At the r2SCAN level, tetragonal Sr₃AlO₄F (space group No. 140) shows a calculated largest energy gap near the Fermi level of 5.021 eV and a calculated occupied-unoccupied gap of 5.021 eV. At the DD-RSH-CAM level, tetragonal ordered CdSe₀.₅Te₀.₅ (space group No. 122) shows a calculated largest energy gap near the Fermi level of 1.468 eV and a calculated occupied-unoccupied gap of 1.468 eV. At the HSE06 level, a neutral Te vacancy (site 3 of 7) in rhombohedral MgZn₆Te₇ (space group No. 160) (supercell size: 42 atoms) shows a calculated largest energy gap near the Fermi level of 1.723 eV and a calculated occupied-unoccupied gap of 1.723 eV. According to HSE06, Y substituting for Sr in SrGd2O4 (space group Fd-3m) (1 in 4) has a calculated largest energy gap near the Fermi level of 4.638 eV and a calculated occupied-unoccupied gap of 0.000 eV. At the evGW@r²SCAN level, a neutral Ag-on-Na antisite in NaAg3S2 (space group Fd-3m) (24-atom cell) shows a calculated largest energy gap near the Fermi level of 0.942 eV and a calculated occupied-unoccupied gap of 0.942 eV. At the GFN1-xTB (tight binding) level, Ge substituting for C in rhombohedral graphite (C) (space group R-3m) (1 in 50) shows a calculated largest energy gap near the Fermi level of 0.221 eV and a calculated occupied-unoccupied gap of 0.221 eV. In the lab, undoped C (diamond, Fd-3m) shows a band gap of 5.4 eV (300 K). At the HISS level, K substituting for Na (next to 3 As, 1 Li and 2 Na) in Cs2Na3LiAs2 (space group Pm) (1 in 12) shows a calculated largest energy gap near the Fermi level of 1.157 eV and a calculated occupied-unoccupied gap of 1.157 eV. According to DD-RSH-CAM, a neutral O vacancy (site 9 of 12) in MoO3 (space group P1) (32-atom cell) has a calculated largest energy gap near the Fermi level of 2.338 eV and a calculated occupied-unoccupied gap of 0.741 eV. Experimentally, undoped MoO3 (orthorhombic alpha-MoO3, Pnma) has a band gap of 3.2 eV. At the r²SCAN0 level, a neutral S vacancy (site 2 of 3) in monoclinic ordered W₀.₂₅Mo₀.₇₅S₀.₇₅Te₁.₂₅ (space group No. 6) (supercell size: 24 atoms) shows a calculated largest energy gap near the Fermi level of 1.184 eV and a calculated occupied-unoccupied gap of 1.184 eV. According to optB86b-vdW, monoclinic Sr₂Ta₂O₇ (space group No. 12) has a calculated largest energy gap near the Fermi level of 4.554 eV and a calculated occupied-unoccupied gap of 4.554 eV. When Sr2Ta2O7 (Cmcm) is measured, the band gap is 4.6 eV. At the evGW0@PBEsol level, a substitutional Se impurity at the O site in CdI2-type NiO₂ (1 in every 18 substituted) shows a calculated largest energy gap near the Fermi level of 1.241 eV and a calculated occupied-unoccupied gap of 1.241 eV. According to LDA, a neutral In interstitial in In6Ga2Se7S (space group P3m1) (48-atom cell) has a calculated largest energy gap near the Fermi level of 0.238 eV and a calculated occupied-unoccupied gap of 0.000 eV. According to r²SCAN50, a substitutional Sc impurity at the Ti site in monoclinic MgTi₂O₅ (space group No. 15) (1 in every 12 substituted) (remark: doubtful) has a calculated largest energy gap near the Fermi level of 5.569 eV. Measurements on undoped MgTi2O5 (pseudobrookite, Cmcm) find a band gap of 3.4 eV. At the r2SCAN level, a substitutional Ge impurity at the O site in tetragonal BaMoO₄ (1 in every 16 substituted) shows a calculated largest energy gap near the Fermi level of 1.779 eV and a calculated occupied-unoccupied gap of 0.973 eV. Measurements on undoped BaMoO4 (scheelite, I41/a) find an optical gap of 4.5 eV (powder, ball-milled 5 h at 500 rpm, crystallite size 24 nm, UV-Vis absorption). At the DD-PBE0 level, a neutral Al-on-Ga antisite in orthorhombic GaAl₅Sb₆ (space group No. 25) (supercell size: 48 atoms) shows a calculated largest energy gap near the Fermi level of 1.488 eV and a calculated occupied-unoccupied gap of 1.488 eV. At the revPBE0 level, a neutral native Th interstitial in cubic ThS₂ (space group No. 225) (supercell size: 48 atoms) (remark: doubtful) shows a calculated largest energy gap near the Fermi level of 1.999 eV. At the HSE12s level, a substitutional As impurity at the S site (5-fold site) in orthorhombic Y₂S₃ (space group No. 62) (dopant: As, 4.17%) shows a calculated largest energy gap near the Fermi level of 1.196 eV, a calculated occupied-unoccupied gap of 1.196 eV, a total magnetic moment per cell of 1 μB and a highest spin moment of any atom of 0.479 μB. When undoped Y2S3 (monoclinic, P21/m) is measured, the band gap is 2.58 eV. At the HSEsol level, kesterite Cu₂ZnGeS₄ (space group No. 82) shows a calculated largest energy gap near the Fermi level of 2.032 eV and a calculated occupied-unoccupied gap of 2.032 eV. In the lab, it shows a band gap of 2.25 eV (single crystal, spectroscopic ellipsometry at room temperature). At the PBEsol level, a substitutional Mg impurity at the Li site (site 1 of 2) in rhombohedral NaLi₂InF₆ (space group No. 146) (1 in every 8 substituted) shows a calculated largest energy gap near the Fermi level of 4.659 eV and a calculated occupied-unoccupied gap of 0.000 eV. According to B1WC, monoclinic ordered Hf₀.₇₅Ti₀.₂₅S₀.₅Se₁.₅ (space group No. 12) has a calculated largest energy gap near the Fermi level of 0.858 eV and a calculated occupied-unoccupied gap of 0.858 eV. At the r2SCAN level, a neutral S vacancy in AuAlS2 (space group P42/m) (32-atom cell) shows a calculated largest energy gap near the Fermi level of 3.162 eV and a calculated occupied-unoccupied gap of 3.162 eV. According to HSE06, a substitutional S impurity at the P site in triclinic In₂GaPAs₂ (space group No. 1) (1 in every 6 substituted) has a calculated largest energy gap near the Fermi level of 0.714 eV and a calculated occupied-unoccupied gap of 0.000 eV. According to DD-r²SCANH, a neutral native Cs interstitial in tetragonal Cs₂BiCl₅ (space group No. 107) (supercell size: 32 atoms) (remark: doubtful) has a calculated largest energy gap near the Fermi level of 3.253 eV. According to vdW-DF-cx, triclinic H₄Mn₂P₂SO₉ (space group No. 1) (closely spaced dopants) (remark: not the ground state) has a calculated largest energy gap near the Fermi level of 0.415 eV and a calculated occupied-unoccupied gap of 0.415 eV.